NbFeSe4, two-dimensional structure by PET-OMat-S (machine-learned potential) -> in-plane ⟨Y_2D⟩ 56.22 N/m
Ba3PbO in Pm-3m, on the lattice of Sr3PbO by DFT (PBEsol) -> mean nearest-neighbor separation 2.769 angstrom, average nearest-neighbor distance at the 2-coordinate Ba site 2.557 angstrom
Ga4PAs3 in Amm2, no. 38, -1.5% biaxial strain in the (001) plane by DFT-LDA -> conduction-band effective mass 0.05 m_0 [experiment: GaP0.25As0.75 (alloy, F-43m): electron mass = 0.15 m_e (5.7e+18 carriers per cm³, 300 K, n-type, reflectivity and Faraday rotation)]
Mg4SnGeSi2O12 in P1 by DFT-LDA -> harmonic mean of the directional hole effective masses 4.149 m_0
Re2CoSi in F-43m by DFT (r2SCAN) -> electronic density of states near the Fermi level (within about 0.2 eV) 0.405 states/eV per atom, average Fermi velocity 4.129 10⁵ m/s, DOS spin polarization near E_F -1.91 %, maximum local spin moment 1.708 μ_B
2H-SiC in P6_3mc, no. 186, started as wurtzite by HSE06@PBE -> theoretical band gap 3.20 eV [experiment: band gap = 3.2 eV (2H)]
Ga5AlP6 in Cm, -1% biaxial strain in the (001) plane by DFT (PBEsol) -> maximum distance from Ga to its first-shell neighbors 2.354 angstrom, perpendicular strain ε_⊥ along the (001) normal 0.491 %
hexagonal diamond Sn in P63/mmc by DFT (PBEsol) -> mean nearest-neighbor separation 2.825 angstrom, a-axis length 4.610 angstrom, c-axis length 7.571 angstrom, average nearest-neighbor distance at the 4-coordinate Sn site 2.828 angstrom
BAs in P6_3mc, no. 186, on the lattice of BP by GFN1-xTB (tight binding) -> elastic stiffness constant C33 545.8 GPa, elastic stiffness constant C44 118.4 GPa
Al5In2As7 in I-4m2, no. 119, -3% biaxial strain in the (110) plane by RPBE -> theoretical smallest direct gap 1.183 eV
ZrHf3S8 in P-3m1, no. 164 by rVV10 -> heat of formation -1.70 eV atom⁻¹
CuGaCd in Pmmm by DFT-LDA -> softest optical mode frequency at q = 0 (negative if unstable) 52.62 cm^-1
Hf2Ta3C5 in R-3m, +1% uniaxial strain along [1-100] by optB88-vdW -> electronic density of states near the Fermi level (within about 0.2 eV) 0.261 states/eV per atom, E(ε) − E(0) 1.673 meV per atom, σ_uniaxial (tensile > 0) 4.745 GPa
MgNaHBr2 in Pmmm, no. 47, at 2 GPa by DFT (PBEsol) -> maximum distance from H to its first-shell neighbors 1.822 angstrom, volume change -5.417 %
anatase HfO2 by WC -> volume 14.0 A^3/atom [experiment: HfO2 (P21/c): volume = 11.53 Å³/atom (diffraction)]
HfBr2, two-dimensional structure by hybrid DFT (HSE06) -> theoretical band gap 1.39 eV
OsK2Cl5Br in I4mm, no. 107 by DFT (PBEsol) -> theoretical band gap 0.00 eV
Nb2BaSrO6 in P4/mmm, no. 123 by MACE-MPA-0 (machine-learned potential) -> G_VRH 71.79 GPa, VRH-averaged elastic modulus E 187.7 GPa, elastic stiffness constant C11 255.3 GPa, elastic stiffness constant C12 142.6 GPa, elastic stiffness constant C13 88.65 GPa, elastic stiffness constant C33 312.8 GPa
Co9NbTaTi in P4mm, no. 99 by DFT (PBE) -> a-axis length 3.615 angstrom, c-axis length 10.82 angstrom, density ρ 10.01 g/cc, mean nearest-neighbor separation 2.541 angstrom
AlIn2P2As in Imm2, no. 44, -3% uniaxial strain along [010], other dimensions held by DFT (PBEsol) -> mean nearest-neighbor separation 2.413 angstrom, shortest As nearest-neighbour distance 2.454 angstrom, maximum distance from As to its first-shell neighbors 2.600 angstrom
MoHf2CN2 in P-3m1, no. 164 by DFT (PBEsol) -> electronic density of states near the Fermi level (within about 0.2 eV) 0.379 states/eV per atom
InS, sheet by DFT (r2SCAN) -> IP 6.68 eV
CrZrHfN3 in P3m1, no. 156 by MACE-MPA-0 (machine-learned potential) -> softest optical mode frequency at q = 0 (negative if unstable) 90.89 cm^-1
NbFe6Pb6 in P6/mmm by DFT (PBEsol) -> heat of formation 0.40 eV atom⁻¹
Ge2SnTiO6 in P4mm, no. 99 by DFT (PBEsol) -> density ρ 5.271 g/cc, mean nearest-neighbor separation 1.974 angstrom, a-axis length 3.750 angstrom, c-axis length 9.136 angstrom, mean first-shell distance ⟨R⟩ for the Ge site 2.679 angstrom
MnCuRbN2 in P-4m2, no. 115 by r2SCAN+rVV10 -> magnetic moment 0.60 Bohr magnetons per atom
PbCaFeTaO6 in F-43m, at 9 GPa by DFT (PBE) (remark: doubtful) -> volume 11.4 A^3/atom
AgCdPO4 in Cmcm, no. 63, -0.5% biaxial strain in the (001) plane by DFT (PBE) -> theoretical smallest direct gap 1.650 eV
Mn6ZnGeC2 in P4/mmm by AM05 (remark: doubtful: it includes the strain energy of another functional's geometry) -> heat of formation -0.10 eV atom⁻¹
AlAgSSe in Cc, no. 9, -1.5% biaxial strain in the (010) plane by DFT (PBE) -> a-axis length 8.192 angstrom, unit-cell parameter b 8.449 angstrom, c-axis length 6.650 angstrom, density ρ 4.441 g/cc, mean nearest-neighbor separation 2.372 angstrom, shortest Ag nearest-neighbour distance 2.539 angstrom
SrIn2S4 in Cccm by PW91 -> harmonic mean of the directional hole effective masses 0.885 m_0
Mo3TiN4 in P2/m, no. 10 by PET-MAD-S 1.6 (machine-learned potential) -> softest optical mode frequency at q = 0 (negative if unstable) -216.4 cm^-1